Sn₂SeSO₁₀ (space group C2) was studied in r2SCAN, where its average volume per atom equals 13.8 A^3/atom.

MgBePb₂As₄ (space group I4̄) was studied in mBEEF, where its average volume per atom equals 26.0 A^3/atom.

RbMnO4 (space group Pnma) was studied in HSE06, where its average volume per atom equals 18.3 A^3/atom. Experiment gives it a volume of 17.42 Å³/atom (diffraction).

ScGaAl₈N₁₀ (space group C2/m) was studied in r2SCAN, where its average volume per atom equals 8.7 A^3/atom.

Within PET-OMAD-S (machine-learned potential), Ga2Sn2Bi (space group P4/mbm) is found to have an average volume per atom of 24.4 A^3/atom.

FeCo₂Si₂ (space group Pmma) was studied in PBEsol, where its average volume per atom equals 11.4 A^3/atom.

CuAlTe₂ (space group P3m1) was studied in PBEsol+D3(BJ), where its average volume per atom equals 26.1 A^3/atom.

RuInO₄ (space group P2/c) was studied in MACE-MPA-0 (machine-learned potential) (remark: not the ground state), where its average volume per atom equals 12.1 A^3/atom.